Computed values

The neutral O interstitial in HfN (P63/mmc) (cell size N_atoms = 36) was studied in DFT-PBE, where its mean density of states in a window of roughly ±0.4 eV centred on EF equals 0.227 states/eV per atom.

zinc-blende InSb was studied in PBE+D4, where its cell volume per atom equals 35 Å³/atom. Experiment gives it a volume of 34.12 Å³/atom (diffraction).

Within DFT-HSE06, Bi substituting for Sr (14-fold site) in anti-Ruddlesden-Popper Sr4Sb2O (I4/mmm) (5% Bi) (remark: doubtful: the k-mesh, or the interpolation on it, may be too coarse) is found to have a calculated energy gap between occupied and unoccupied states of 0.108 eV, a total spin magnetic moment of the cell of 1 μB and a maximum local spin moment of 0.153 μB.

Within MACE-MPA-0 (machine-learned potential), SnC2Si9 (P3) is found to have an isotropic shear modulus μ (Hill approximation) of 34.83 GPa, a polycrystalline Young's modulus (Hill) of 89.05 GPa, a single-crystal elastic constant C11 of 119.2 GPa, a single-crystal elastic constant C12 of 49.39 GPa, a single-crystal elastic constant C13 of 32.50 GPa and a single-crystal elastic constant C33 of 135.8 GPa.

Within DFT-PBEsol, an As-for-Se substitution in Pb4SeS3 (Pm-3m) (substituted fraction x = 1/4) is found to have a unit-cell edge length a of 5.940 Å, an average bond length at the dopant site (6 nearest neighbors) of 2.923 Å and a change in average atomic volume of -0.887 %.

Bi substituting for Te (next to 3 Ti) in a sheet of TiPtSe2Te2 (1 in 8) was studied in rev-vdW-DF2 (remark: doubtful), where its work function equals 5.0 eV.

A Cl-for-Se substitution (site 1 of 2) in Na2Ga2Se3 (C2/m) (substituted fraction x = 1/12) was studied in DFT-PBE, where its substitution energy E_sub equals 0.4 eV.

Within DFT-PBEsol, a (100)-oriented surface of stishovite (SiO2) (10.5 Å thick) is found to have a γ_surf of 1.3 J m-2. In experiments on SiO2 (phase not stated), the mean surface energy is 0.307 J/m² (silica).

Within DFT-PBE, AgTcO4 (I41/a) (remark: doubtful: it includes the strain energy of another functional's geometry) is found to have a ΔEf of -1.0 eV per atom.

face-centered cubic Co was studied in DFT (LDA), where its mean density of states in a window of roughly ±0.4 eV centred on EF equals 1.240 states/eV per atom, its degree of spin polarisation around EF equals -45.17 % and its maximum local spin moment equals 1.610 μB. In experiments on Co (cubic close-packed (fcc), nanocrystalline, Fm-3m), the ordered moment is 1.8 μB (film, 21.6 nm, for Co, 300 K, SQUID magnetometry).

Within MACE-MPA-0 (machine-learned potential), Sc3AlGa2N6 (C2/m) is found to have a B0 of 177 GPa.

The (11-20) surface of CdHgSeTe (R3m) (4.5 Å film) was studied in rev-vdW-DF2, where its electron affinity equals 3.9 eV.

Within DFT-PBE, InGa (110) (Pm-3m) (15.0 Å thick) is found to have a work function of 4.0 eV.

Within DFT-PBE, a Zr-for-Ti substitution in TiTaNbC3 (P3m1) (substituted fraction x = 1/4) is found to have a unit-cell edge length a of 3.160 Å, a c-axis length of 7.737 Å, an average bond length at the dopant site (6 nearest neighbors) of 2.272 Å and a change in average atomic volume of 2.157 %.

A sheet of TlGaGe2Te2 (R3m) (1 layer) was studied in r²SCAN+rVV10 (remark: doubtful), where its VBM depth below vacuum equals 4.7 eV.

Within DFT-PBE, a neutral vacancy on the O sublattice (next to 2 Hf and 1 Sn) in Hf2SnGeO8 (Immm) (cell size N_atoms = 36) is found to have a calculated largest energy gap near the Fermi level of 1.741 eV and a calculated energy gap between occupied and unoccupied states of 1.741 eV.

Within PET-MAD-S 1.6 (machine-learned potential), TaNb3N4 (100) (Imm2) (4.4 Å thick) is found to have a γ_surf of 3.3 J m-2.

Within DFT-PBEsol, MgCdTe2 (R3m) is found to have a calculated band gap of 1.4 eV.

Within rVV10, ZrMo3Te8 (Pm) is found to have a unit-cell edge length a of 6.652 Å, a length of lattice vector b of 3.585 Å and a c-axis length of 13.73 Å.

Within PET-OMat-S (machine-learned potential), a Bi-for-Ge substitution in Si2GeSn (P3m1) (substituted fraction x = 1/9) is found to have a substitution energy E_sub of 1.2 eV.

Within HSE03, a (010) surface slab of Sc2In3AlN6 (ca. 10 Å thick, in the ordered crystal's own setting) is found to have an electron affinity of 3.3 eV.

A neutral Si-on-C antisite (next to 3 Si and 1 W) in WSiC2 (P63mc) (cell size N_atoms = 32) was studied in DFT-PBE, where its average displacement of first-nearest-neighbor atoms away from the defect site equals 0.301 Å and its largest displacement of a host atom equals 0.580 Å.

D1a WNi4 was studied in MEAM (force field), where its cell volume per atom equals 12 Å³/atom. Measurements on it find a volume of 11.67 Å³/atom (diffraction).

A 2D slab of HfPt3S3Se5 was studied in DFT-PBE (remark: doubtful), where its VBM depth below vacuum equals 5.2 eV.

Within optB88-vdW, Sc6In2CN (Fm-3m) is found to have a mean density of states in a window of roughly ±0.4 eV centred on EF of 0.348 states/eV per atom.

Within DFT-PBE, the (11-20) surface of Al2NP (P3m1) (3.5 Å film) is found to have a γ_surf of 0.4 J m-2.

Ta2WMo2 (100) (C2/m) (13.1 Å thick) was studied in DFT-PBE, where its mean nearest-neighbour (NN) spacing equals 2.664 Å, its film thickness (nucleus to nucleus) equals 11.42 Å and its minimum distance between any two atoms equals 2.555 Å.

Within DFT-PBEsol, TiZrN2 (110) (P4/mmm) (8.8 Å thick) is found to have a mean density of states in a window of roughly ±0.2 eV centred on EF of 0.437 states/eV per atom.

Within DFT-PBEsol, Cd substituting for Cu in Cu2GaAlO4 (P-3m1) (under -3% of biaxial strain in the (0001) plane, 1 in 8) (remark: doubtful: the moment doesn't fit the electron count, so bands are partly filled on this k-mesh) is found to have a total spin magnetic moment of the cell of 0.722 μB and a maximum local spin moment of 0.133 μB.

Within DFT-PBEsol, Mg3Se2S (Cmc21) is found to have a unit-cell edge length a of 12.47 Å, a length of lattice vector b of 7.192 Å, a c-axis length of 6.653 Å, a density of 2.926 g/cm³, a mean nearest-neighbour (NN) spacing of 2.488 Å and a minimum distance between any two atoms of 2.449 Å.

Within PW91, Sb4S3Te3 (010) (C2/m) (4.1 Å thick) is found to have an electron affinity of 3.4 eV.

Within DFT-r2SCAN, a (100) surface slab of TaAl3 (ca. 8 Å thick, outermost aluminum exchanged for indium) is found to have a mean density of states in a window of roughly ±0.2 eV centred on EF of 0.597 states/eV per atom.